In4GaAsSb4 (space group R3m), at 1.5 GPa; r²SCAN (remark: without LO-TO splitting); top optical phonon 218 cm-1
Y2Zr3Zn2 (space group R3m); GGA-PBEsol; energy of formation -0.2 eV/atom
Li2ZrO3 (lithium zirconate) (space group Cmmm); HSE; computed smallest direct gap 5.837 eV; vs experimental value: Li2ZrO3 (C2/c): smallest direct gap = 5.5 eV (powder, UV-vis diffuse reflectance)
SrAg2SiS3Se (space group P1); TASK; computed smallest direct gap 1.839 eV